Calculated properties

- C6 Si2 Ta3 Zr1 (No. 156): PET-OMAD-S (machine-learned potential) compression modulus 197 GPa
- Ca1 Mo1 O5 Sr1 (No. 1): DFT-r2SCAN CBM effective mass 4.04 m_e
- MnTe (P42/mnm): DFT-HSE06 (remark: not the ground state) largest local spin magnetic moment μ_spin 4.529 μB; vs measured: MnTe (NiAs type, P63/mmc): ordered moment = 5 μB (for Mn)
- Ag1 Cu2 Ni1 (No. 10), ε_biax = +1% in the (100) plane: SevenNet-0 (machine-learned potential) energy relative to the unstrained structure 1.646 meV atom⁻¹, average of the two in-plane principal stresses (tension taken as positive) 1.940 GPa
- Mg4 Pt2 Sr1 Y1 (No. 38), [100] axis strained uniaxially by +2%: WC density of states within about 0.2 eV of the Fermi energy 0.569 states/eV per atom
- HfZrPtS6 (P3m1), on the lattice of HfTiPtS6: vdW-DF3-opt2 calculated lowest direct bandgap 1.074 eV
- zinc-blende ZnSe, zinc-blende starting geometry: DFT-PBEsol total energy with respect to the NaCl-type structure -258.3 meV atom⁻¹
- Al2 Fe3 Si1 (No. 164): PBEsol+DMFT max. long-lived d moment (PM state) 0.308 μB, largest instantaneous d-shell magnetic moment 1.636 μB, mass enhancement m*/m 1.443
- Co2 Fe3 Mn3 Ni2 (No. 99), -2.25% (001) biaxial strain, out-of-plane dimension fixed: SOGGA (remark: doubtful) magnetic moment per atom 0.66 Bohr magnetons per atom
- NaYO2 (P63/mmc), at 10 GPa: PET-MAD-S 1.6 (machine-learned potential) compression modulus 122 GPa
- Al5 Ga3 N7 P1 (No. 156): SevenNet-0 (machine-learned potential) V/N 11.9 A^3/atom
- Sr3Pb5O8 (I4mm): DFT-HSE06 CBM effective mass 0.82 m_e
- Pb2 S1 Se2 Te1 Zn2 (No. 38): DFT-PBEsol (remark: doubtful) CBM effective mass 0.32 m_e
- Hg1 Se1 (No. 154), [1-100] axis strained uniaxially by +0.8%: DFT-PBEsol V/N 25.5 A^3/atom; vs measured: unstrained Hg1 Se1 (F-43m): volume = 28.15 Å³/atom (diffraction)
- Cu2 S2 Se2 Ti1 Zn1 (No. 39): optPBE-vdW density of states within about 0.4 eV of the Fermi energy 0.470 states/eV per atom
- Al5 In2 N8 Sc1 (No. 8): DFT-PBEsol (remark: without LO-TO splitting) highest optical phonon frequency at Γ 781 cm-1
- YbAs (Fm-3m): SCAN+rVV10 V/N 22.7 A^3/atom; vs measured: volume = 23.12 Å³/atom (diffraction)
- MoPt (Pmma), -0.5% uniaxial strain along [100]: DFT-PBEsol calculated bandgap 0.00 eV
- Ni1 Pd4 Rh1 (No. 38): DFT-r2SCAN magnetic moment per atom 0.65 Bohr magnetons per atom
- O2 Si1 (No. 1), [100] axis strained uniaxially by -1%: B3LYP calculated bandgap 7.83 eV; vs measured: O2 Si1 (P3221): optical gap = 8.5 eV (the onset of absorption, not the exciton's peak, at 80 K, by optical absorption, on a single crystal)
- SnGeSeTe (Pmmm): r²SCAN-L formation energy per atom -0.15 eV per atom
- Mo2Al3 (I4/mmm), on the lattice of Fe2Al3: DFT-PBEsol elastic constant C11 281.7 GPa, elastic constant C12 458.1 GPa, elastic constant C13 342.9 GPa, elastic constant C33 366.2 GPa, elastic constant C44 241.6 GPa
- Fe2 Pt1 V3 (No. 156), with the lattice vectors of Mn3Fe2Pt: DFT-HSE06 calculated bandgap 0.00 eV
- Hf2 N1 (No. 136): r²SCAN-L formation energy per atom -1.33 eV per atom
- Cd5 Se3 Te4 Zn2 (No. 160), +3.38% shear, axes [1-100] and [11-20]: DFT-r2SCAN average nearest-neighbor distance 2.656 Å, minimum first-shell distance around Te 2.642 Å, first-shell Te bond distance (max.) 2.837 Å
- Ca1 Sn4 Tl1 (No. 71): PET-OMat-S (machine-learned potential) (remark: doubtful: it relaxed to a cell whose proportions differ from the given one's by over 8%) formation energy per atom -0.25 eV per atom
- B3 C1 Ni8 (No. 89), +2.4% (110) biaxial strain, out-of-plane dimension fixed: DFT-r2SCAN calculated bandgap 0.00 eV
- Al2 C3 Mo5 (No. 166): SevenNet-l3i5 (machine-learned potential) Hill-averaged shear modulus GH 57.79 GPa, Hill-averaged Young's modulus 157.8 GPa, elastic constant C11 247.7 GPa, elastic constant C12 144.2 GPa, elastic constant C13 175.7 GPa, elastic constant C33 285.8 GPa
- SrGeS2O8 (R-3m): DFT-HSE06 density 3.888 g/cm³, average nearest-neighbor distance 1.638 Å, lattice parameter a 5.383 Å, c lattice constant 17.99 Å, average of the 14 shortest interatomic distances from the Sr site 2.977 Å
- SrAu3Ni2 (P6/mmm): PBEsol+DMFT max. long-lived d moment (PM state) 0.328 μB, largest instantaneous d-shell magnetic moment 0.975 μB, mass enhancement m*/m 2.134
- O5 V2 (No. 55): DFT-r2SCAN (remark: doubtful) hole effective mass mh* harmonically averaged over directions 2.315 m_e
- Hg1 In4 P4 Te1 (No. 160): DFT-r2SCAN formation energy per atom -0.30 eV per atom